First-principles data

Formula & Symmetry & Case & Method & Result & measured \\
\hline
tetragonal ordered Ba$_{0.5}$Sr$_{0.5}$CdBiH & P4mm & superlattice with 1/1 periodicity & r²SCAN & m$_{e}$* 0.18 mₑ & - \\
Ta2V & P4/mmm & - & r2SCAN+D3(BJ)-ATM & atomic volume 16 Å^3/atom & - \\
rock-salt ZrC & - & - & PET-OMAD-S (machine-learned potential) & polycrystalline longitudinal elastic wave velocity v$_{l}$ 7.873 km s⁻¹; polycrystalline shear wave velocity 4.576 km s⁻¹; θ$_{D}$ from the mean sound velocity 647.5 K & longitudinal speed of sound = 8.24 km/s (298 K), Debye temperature = 699 K (experimental value quoted from Chang) \\
tetragonal ordered TaZrInAl$_{0.5}$Ga$_{0.5}$ & P4mm & superlattice with 1/1 periodicity & HSE & compression modulus 128 GPa & - \\
tetragonal Zr$_{2}$Co & I4/mmm & - & PBEsol+DMFT & computed bandgap energy 0.0 eV & Zr2Co (I4/mcm): band gap = 0 eV (a metal, no gap) \\
orthorhombic TiV$_{2}$Mo & Immm & - & PET-OMat-S (machine-learned potential) & formation energy 0.0 eV atom⁻¹ & - \\
hexagonal Sr$_{3}$NBi & P6$_{3}$/mmc & - & HSE & computed bandgap energy 0.8 eV & Sr3NBi (Pm-3m): band gap = 0.89 eV (powder, diffuse reflectance) \\
GeSiC & I-4m2 & - & GGA-PBEsol & electronic DOS in a window of about ±0.4 eV centered on the Fermi energy 0.196 states/eV per atom & - \\